Task: estimate the PBEsol result for LaPd4Zn (F-43m).
Answer: V/N 17.6 A^3/atom

Task: estimate the PET-OMat-S (machine-learned potential) result for Zr2Si (I4/mcm) (-0.8% biaxial strain in the (001) plane).
Answer: V/N 19.3 A^3/atom
Experiment gives unstrained Zr2Si (I4/mcm) a volume of 19.29 Å³/atom (diffraction).

Task: estimate the OFR2 result for ordered SrSe0.25S0.75 (Pm-3m, no. 221).
Answer: V/N 27.5 A^3/atom

Task: estimate the PBEsol result for Ba2LaRuO6 (R-3, no. 148) (+1.5% biaxial strain in the (0001) plane) (remark: not the ground state).
Answer: V/N 15.5 A^3/atom
Experimentally, unstrained Ba2LaRuO6 (P-1) has a volume of 15.59 Å³/atom (diffraction).

Task: estimate the r2SCAN result for PbSnSSe (P2/m, no. 10) (-0.8% biaxial strain in the (010) plane).
Answer: V/N 26.8 A^3/atom

Q: What does HSE06 give for La4Ti2MgZnN2 (I4/mmm, no. 139)?
A: The V/N is 23.2 A^3/atom.

Q: What does PET-MAD-S 1.6+D3(BJ) (machine-learned potential) give for Cd2Mg3ZnS2Se4 (P1, no. 1)?
A: The V/N is 24.8 A^3/atom.

Q: What does BLYP give for lead metastannate (C2/m, no. 12)?
A: The V/N is 16.6 A^3/atom.
Measurements on PbSnO3 (Fd-3m) find a volume of 15.39 Å³/atom (diffraction).

Q: What does PET-OMAD-S (machine-learned potential) give for Lu2C3N6 (R-3c, no. 167) (+1.6% uniaxial strain along [1-100])?
A: The V/N is 14.9 A^3/atom.
Experiment gives unstrained Lu2C3N6 (R-3c) a volume of 15.13 Å³/atom (293 K, diffraction).

Task: estimate the r2SCAN+SOC result for Zr4PdAu (I422, no. 97).
Answer: V/N 20.6 A^3/atom

Task: estimate the PET-OMAD-S (machine-learned potential) result for LaFe2Ge2 (I4/mmm).
Answer: V/N 16.6 A^3/atom

Task: estimate the vdW-DF2 result for Ta2ZnGa3 (R-3m).
Answer: V/N 16.6 A^3/atom